Dy3CuSnSe7 (#173) / r2SCAN+rVV10 / formation energy from the elements: -1.50 eV/atom
Ho8Cr7O28(SO4) (#23) / r2SCAN+U / bulk modulus B: 138 GPa
Mn2GaC MAX phase (#194) / r2SCAN+rVV10 / formation energy from the elements: -0.20 eV/atom
Pr3SbO7 (#63) / hybrid DFT (HSE06) (remark: 4f moments left out) / net spin moment: 0.00 Bohr magnetons per atom
pyrite-type SiN2, O(N) center / the study of a defect (r2SCAN, against HSE06's band edges) / E_form (mid-gap Fermi level, growth conditions favoring the defect): 1.46 eV
HfNb6Mo2 (C2/m), (11-3) surface / DFT (r2SCAN) / surface formation energy: 2.32 J/m²
La4Zn3O9 (#15) / DFT (r2SCAN) / formation energy from the elements: -2.74 eV/atom
AlSbO3 (#148) / optB86b-vdW / formation energy from the elements: -2.31 eV/atom
Fe3CrV4O16(110) (#5) / r2SCAN+U / surface formation energy: 0.46 J/m²
K2Hg2NiBr8 (#12) / r2SCAN+rVV10 / formation energy from the elements: -0.96 eV/atom
Mg3Si2 (#127) / revTPSS / V/N: 19.0 Å^3/atom
lithium gallium diselenide (#33) / G₀W₀@r2SCAN / calculated Eg^QP (G₀W₀): 3.83 eV [observed: band gap = 3.66 eV (at 80 K, from the optical absorption edge, on a single crystal)]